Compound, Symmetry, Functional, Formation energy [eV per atom], measured
HfSiO4, I41/amd, r²SCAN, -3.5, "formation enthalpy -2050 kJ/mol (powder, 298 K, drop solution calorimetry)"
SnS2, P-3m1, HSE06, -0.4, formation enthalpy -40 kcal/mol (berndtite)
BeAl2GeO6, Pnma, r²SCAN, -2.8, -
TiNb4O5, P4/m, r2SCAN+U, -2.4, -
Fe3Si, Pm-3n, revTPSS, -0.3, Fe3Si (Fm-3m): formation enthalpy -93.8 kJ/mol (298 K)
AcBeSi, P63/mmc, r²SCAN, -0.5, -
BeSe, P63/mmc, r²SCAN, -0.4, -
Sc3InTe6, R3, r²SCAN, -1.1, -
Sr2C3, I-43d, r²SCAN, -0.1, -
NbVAl2, P4/mmm, r²SCAN, -0.3, -
HfTiSnO6, P21/c, r²SCAN, -3.0, -
Zn2CoMn9N12, Fmmm, r²SCAN, -0.4, -
Sc4Zr3NbN8, R-3m, r²SCAN, -2.0, -
NaNbO3, R3c, r2SCAN+rVV10, -2.8, NaNbO3 (Pbcm): formation enthalpy -1315.9 kJ/mol (298 K)
RbHg3Cd3GeAs3S12, R3, r2SCAN+rVV10, -0.5, -
GaAl5Te9, Cm, r²SCAN, -0.5, -
YNi2Si2, I4/mmm, r²SCAN, -0.9, -
HgAu2O4, I41/a, r2SCAN+rVV10, -0.3, -
SrPtSb, P-6m2, r²SCAN, -1.1, -
PtAg4H, R-3m, r2SCAN+D4, 0.1, -
LuZrBi2, R-3m, r²SCAN, -0.6, -
WS2, P63/mmc, HSE06+D3, -0.9, "formation enthalpy -259.4 kJ/mol, or -0.8962 eV/atom (thermochemical tables)"
Pa2Se, P4/nmm, r²SCAN, -0.7, -
Ba3Mg4Cd2As6, I4/mmm, HSE06+D3, -1.0, -